With r2SCAN with spin–orbit coupling, we obtain for tetragonal FeNi<sub>12</sub>Pt<sub>3</sub> (P4/mmm) a magnetocrystalline anisotropy coefficient of -0.32 MJ/m³ and a MAE of -0.029 meV per magnetic atom.
Calculations on cubic GdPt<sub>2</sub> (Fd-3m) with PBE0 yield an E<sub>form</sub> of -1.18 eV per atom. In the lab, it shows a formation enthalpy of -299.9 kJ/mol (powder, direct synthesis calorimetry).
Calculations on Au-197 Moessbauer spectrometry of orthorhombic Ba<sub>3</sub>Au<sub>2</sub>Zn<sub>2</sub> (Immm) with DFT (r2SCAN) yield an electric quadrupole splitting at the gold nucleus of 2.40 mm/s, a principal EFG component V<sub>zz</sub> at the Au site of 22.4 ×10²¹ V/m² and an EFG asymmetry parameter η at the Au site of 0.22.
Calculations on orthorhombic La<sub>4</sub>SbN<sub>2</sub> (Cmcm) with DFT (r2SCAN) yield a La–N nearest-neighbor distance of 2.46 angstrom and a La–Sb nearest-neighbor distance of 3.18 angstrom.
With r2SCAN with spin–orbit coupling, we obtain for tetragonal MnPt<sub>5</sub>Si (P4/mmm) a m<sub>orb</sub>(Mn) for M ∥ c of 0.030 μ_B and a Mn orbital magnetic moment (spin quantization axis along a) of 0.034 μ_B.
Calculations on CuMg2InSe4 (Cm) with GW (G0W0@HSE06) yield a theoretical band gap E<sub>g</sub> of 1.49 eV.
Calculations on Y2MgCo9 (R3m) with DFT (r2SCAN) yield a resistivity × MFP, worst axis of 21.7 ×10⁻¹⁶ Ω m² and a degree of transport spin polarisation of 55 %.
With r2SCAN+rVV10 with HSE06 band edges, we obtain for TeO2 on Bi2Se3 a CBO (TeO<sub>2</sub> − Bi<sub>2</sub>Se<sub>3</sub>) of 2.523 eV.
With DFT (r2SCAN), we obtain for hexagonal V<sub>2</sub>Ru<sub>3</sub>Ir<sub>3</sub> (P-6m2) an EFG asymmetry parameter η at the Ru site of 0.20, a principal EFG component V<sub>zz</sub> at the Ir site of -4.21 ×10²¹ V/m² and an EFG asymmetry parameter η at the Ir site of 0.20.
With DFT (r2SCAN), we obtain for HoPt3 (Pm-3m) a principal EFG component V<sub>zz</sub> at the Pt site of -9.68 ×10²¹ V/m² and an EFG asymmetry parameter η at the Pt site of 0.00.
With r2SCAN with spin–orbit coupling, we obtain for monoclinic CoPd<sub>4</sub>Pt (C2/m) a magnetocrystalline anisotropy coefficient of 0.0010 MJ/m³ and a MAE of 0.0005 meV per magnetic atom.
With r2SCAN+rVV10, we obtain for the neutral V<sub>In</sub> defect in luzonite-type In<sub>3</sub>GaAs<sub>4</sub> (P-43m) (In-rich limit) (remark: ends as As on In's site beside a vacancy of As) a change in net magnetisation of 0.9 μ_B.